Computed values

As measured, BaSiF6 (R-3m) has a formation enthalpy of -2894 kJ/mol (298 K). DFT (r2SCAN) gives barium hexafluorosilicate (BaSiF6) (No. 216) an E_f of -3.79 eV per atom.
r2SCAN+U predicts that Gd2Ni2O5 (P-1) has an atomic volume of 12.7 Å³/atom.
DFT (r2SCAN) gives Ni3Pd5 (Im-3m) an atomic volume of 13.5 Å³/atom.
r2SCAN+rVV10 predicts that Ga2Ge2O6(C2O6) (C2/c) has an atomic volume of 10.5 Å³/atom.
BEEF-vdW predicts that Zr3Co2Pd2In2Sb (No. 119) (remark: the magnetic order is undecided) has a max. atomic moment of 1.38 μB, a saturation magnetisation μ_0M_s of 0.14 T, a Fermi-level spin polarization magnitude of 10 % and a magnetic energy difference ΔE = E_other − EFM (lowest-energy other order) of 4 meV per magnetic atom.
Experimentally, FeO(OH) (Cmc21) has a density of 3.96 g/cm³ (lepidocrocite, γ, calculated from X-ray cell). r2SCAN+U+rVV10 predicts that γ-iron oxyhydroxide (No. 36) has a mass per unit volume of 4.01 g/cm^3 and an energy relative to the most stable decomposition products of 31 meV/atom.
DFT (r2SCAN) gives Bi2Fe2O7 (No. 46) a magnetic moment per atom of 0.00 Bohr magnetons per atom.
DFT (r2SCAN) predicts that AgZn5C3 (No. 183) has a magnetic moment per atom of 0.00 Bohr magnetons per atom.
DFT (PBEsol) gives a (62-1)-oriented surface of praseodymium trihydride (PrH3) (No. 12) a surface formation energy of 0.87 J/m^2.
DFT (r2SCAN) predicts that PdGa2O3 (No. 12) (remark: the magnetic order is undecided) has a max. atomic moment of 0.50 μB, a saturation magnetisation μ_0M_s of 0.07 T, a Fermi-level spin polarization magnitude of 68 % and a magnetic energy difference ΔE = E_other − EFM (lowest-energy other order) of 0.0 meV per magnetic atom.
hybrid DFT (HSE06) predicts that MnWN2 (R3m) has a computed minimum vertical gap between the valence and conduction bands of 1.27 eV.
r2SCAN+U gives Cu5MgCo12O24 (No. 119) a bulk modulus K of 208 GPa.
DFT (r2SCAN) gives a (20-1)-oriented surface of Zr4IrSi4 (No. 12) a surface formation energy of 1.87 J/m^2.
DFT (r2SCAN) gives a (100)-oriented surface of Nb2V4InSn (No. 38) a surface formation energy of 1.84 J/m^2.
DFT (r2SCAN) predicts that Ca2In2O5 (No. 63) (nonmagnetic calculation) has a mass per unit volume of 5.51 g/cm^3 and an atomisation energy per atom of 5.03 eV per atom.
In the lab, Mn2VGa (Fm-3m) shows an ordered moment of -1.28 μB (for Mn, 295 K, neutron diffraction at room temperature) and a net moment of 0.47 μB/atom (at 5 K, on a polycrystal). DFT (r2SCAN) predicts that Mn2VGa (Fm-3m) has a max. atomic moment of 3.38 μB, a saturation magnetisation μ_0M_s of 0.93 T and a Fermi-level spin polarization magnitude of 5 %.
DFT (r2SCAN) predicts that a (211)-oriented surface of Co5Ga8 (No. 123) has a surface formation energy of 1.53 J/m^2.
r2SCAN+rVV10 gives Zn4PF5 (No. 3) an E_f of -1.99 eV per atom.
r2SCAN+U gives Sr3Fe4O9 (Im-3) a stabilisation energy of non-collinear magnetic order with respect to the lowest-energy collinear order of 8.8 meV per magnetic atom, a noncollinear stabilization energy with the crystal structure held fixed of 9.6 meV per magnetic atom, a noncoplanar stabilization energy relative to the most stable coplanar or collinear spin configuration of 3.0 meV per magnetic atom, a stabilisation energy of the lowest-energy order found (collinear or non-collinear) with respect to the candidate's own magnetic order of 8.8 meV per magnetic atom, a ∠(Si, Sj) for the closest spins that are neither parallel nor antiparallel of 125 ° and a net moment per magnetic atom from an unconstrained noncollinear calculation of 0.00 μB.
DFT (r2SCAN) predicts that Nb5N4 (No. 31) has an atomic volume of 11.6 Å³/atom.
DFT (r2SCAN) gives Sr2TiSiO6 (No. 2) an E_f of -3.27 eV per atom.
r2SCAN+U predicts that NaBa2Cu2O5 (No. 71) has a mass per unit volume of 5.51 g/cm^3, an energy relative to the most stable decomposition products of 156 meV/atom and a density of states at the Fermi energy of 0.41 per eV per atom.
DFT (r2SCAN) gives CsLiSn2 (No. 227) a computed Eg of 0.63 eV.
DFT (r2SCAN) gives the (100) surface of FeAg (P4/mmm) an E_vac − EF of 4.11 eV.